Computed values

CsS (space group P-6m2) / DFT-LDA / calculated smallest direct gap 1.793 eV
Li2TlCl3 (space group Immm) / r2SCAN+SOC / calculated smallest direct gap 4.023 eV
Ba4SbCl5 (space group Immm), in the Ba4AsCl5 lattice / HSE / calculated smallest direct gap 1.808 eV
Sr4GeS5 (space group I4), P = 2 GPa / HSE / calculated smallest direct gap 3.418 eV
Sr2SeS2 (space group C2/m), in the Ba2SeS2 lattice / M06-2X / calculated smallest direct gap 4.489 eV
Sr2SnO2SeS (space group Cm), biaxially strained by +1% in the (100) plane / GGA-PBEsol / calculated smallest direct gap 2.022 eV
1T-hafnium diselenide (space group P-3m1), +2.4% [1-100]/[11-20] shear strain / HSE06+D3(BJ) / calculated smallest direct gap 2.053 eV [measured: unstrained HfSe2 (1T, P-3m1): smallest direct gap = 2.02 eV (reflectivity)]
Cu3O (space group P-31m), P = 3 GPa / HSE (remark: doubtful) / calculated smallest direct gap 0.859 eV